Calculated properties

NaMn7O7F (P3m1, No. 156), [0001] axis strained uniaxially by +1.6% | PBE0 (remark: not the ground state) | calculated band gap: 0.8 eV
hexagonal vanadium disilicide | PBE | volume: 13 Å³/atom [experimental value: volume 12.82 Å³/atom (diffraction)]
cadmium pyrophosphate (C2/m, No. 12) | PBE | mean distance from the P site to its 4 nearest neighbours: 1.555 Å
Ge3Hf3N8 (Pm, No. 6) | PET-OMat-S (machine-learned potential) | volume: 15 Å³/atom
tungsten tetraboride (Immm, No. 71) | PET-OMat-S (machine-learned potential) | shear modulus (Hill average): 197.5 GPa | Young's modulus (Hill average): 475.3 GPa
SnSb2Te4, ultrathin sheet, in-plane strain: +2.4%, biaxial | PET-OMAD-S (machine-learned potential) | lowest optical phonon at the zone centre (negative if imaginary): 30.44 cm⁻¹
MoTe4Br, ultrathin sheet | r²SCAN | lowest optical phonon at the zone centre (negative if imaginary): 13.77 cm⁻¹
InAl2 intermetallic (Cmcm, No. 63) | PBE | density of states within about 0.2 eV of the Fermi level: 0.436 states/eV per atom
tungsten chromium sulfide (WCrS4) (P-6m2, No. 187), at the lattice parameters of WCrSe4 | PBE (remark: doubtful) | density of states within about 0.2 eV of the Fermi level: 0.145 states/eV per atom
Hf2GeSiO8 (I-4m2, No. 119), sheared by +4.5% between the [110] and [001] axes | PET-OMAD-S (machine-learned potential) | energy relative to the unstrained cell: 6.713 meV/atom | shear stress: 4.296 GPa
In2SeS (R3m, No. 160) | LDA | volume: 26 Å³/atom
aluminum tantalate (C2/m, No. 12), -1.2% biaxial strain parallel to (001) | PBE | electron effective mass: 1.21 m_e
ZnNiCo4S8 (F-43m) | PET-OMat-S (machine-learned potential) | formation energy: -0.5 eV/atom
Ru2RhNi intermetallic (P3m1, No. 156) | r²SCAN | density of states within about 0.2 eV of the Fermi level: 1.182 states/eV per atom
Ta2NbCN2 (Ima2, No. 46) | revTPSS | calculated band gap: 0.0 eV
monoclinic hafnium oxide (P2_1/c, No. 14), +2.4% biaxial strain parallel to (001) | PBE | electron effective mass: 1.40 m_e
sodium copper arsenide (NaCuAs) (P6_3/mmc, No. 194) | SCAN | density of states within about 0.2 eV of the Fermi level: 0.657 states/eV per atom
Pb3Si3C4Ge2 (P3m1, No. 156), [1-100] axis strained uniaxially by -2% | LDA | density of states within about 0.4 eV of the Fermi level: 0.185 states/eV per atom
GaAl3As3Sb (Pmm2) | MACE-MPA-0 (machine-learned potential) (remark: without LO-TO splitting) | highest zone-center phonon: 330 cm-1
Pb2SbNbO6 (Pmm2) | rev-vdW-DF2 | calculated smallest direct gap: 1.146 eV
NiAs-type MoN (P63/mmc), +0.75% uniaxial strain along [1-100] | PBEsol | volume: 10 Å³/atom [experimental value: unstrained MoN (P63mc): volume 10.01 Å³/atom (diffraction)]
anatase titanium dioxide, under biaxial strain of +1.5% in the (001) plane, other dimensions fixed | PBEsol (remark: doubtful) | energy relative to the unstrained cell: 7.544 meV/atom
indium gold antimonide (InAuSb2) (R3m, No. 160) | r²SCAN | density of states within about 0.2 eV of the Fermi level: 0.567 states/eV per atom | mean Fermi velocity: 6.694 10⁵ m/s
gallium aluminum antimonide (GaAlSb2) (P3m1, No. 156) | PET-MAD-S 1.6 (machine-learned potential) | lowest optical phonon at the zone centre (negative if imaginary): 49.16 cm⁻¹
TiSiC2 (P3m1, No. 156), P3m1 chemical order, 12% hetero-pairs | PBEsol (remark: doubtful: it includes the strain energy of another functional's geometry) | energy relative to the P3m1 order with 25% unlike pairs: -17.58 meV/atom
potassium lanthanum niobium oxide (KLaNb2O6) (P4/mmm, No. 123), -1% biaxial strain parallel to (100) | PBE | volume: 13 Å³/atom
ZrS2, sheet, -2% biaxial strain in its plane | PBE | mean distance to the nearest neighbour: 2.555 Å | height between the outermost atoms: 2.965 Å | shortest distance from Zr to its first shell of neighbours: 2.555 Å | longest distance from Zr to its first shell of neighbours: 2.555 Å
indium gallium aluminum nitride (InGaAl4N6) (Cm, No. 8) | PET-MAD-S 1.6 (machine-learned potential) | bulk modulus: 189 GPa
gallium aluminum phosphide (GaAl2P3) (P3m1, No. 156), at the lattice parameters of InAl2P3 | PBE+D3(BJ) (remark: doubtful) | electron effective mass: 0.14 m_e
Hf4Zr3Mn intermetallic (Pmm2, No. 25), sheared by +1.12% between the [001] and [010] axes | PBE | density of states within about 0.2 eV of the Fermi level: 0.993 states/eV per atom | spin polarisation near the Fermi level: 9.58 % | largest spin moment on one atom: 3.272 μB | energy relative to the unstrained cell: 0.270 meV/atom | shear stress: 0.341 GPa
W (Im-3m) | PBEsol+SOC | density of states at the Fermi level: 0.383 states/eV per atom | mean Fermi velocity: 8.096 10⁵ m/s
Mn2SeTe (P3m1) | PBEsol (remark: not the ground state) | formation energy: 0.1 eV/atom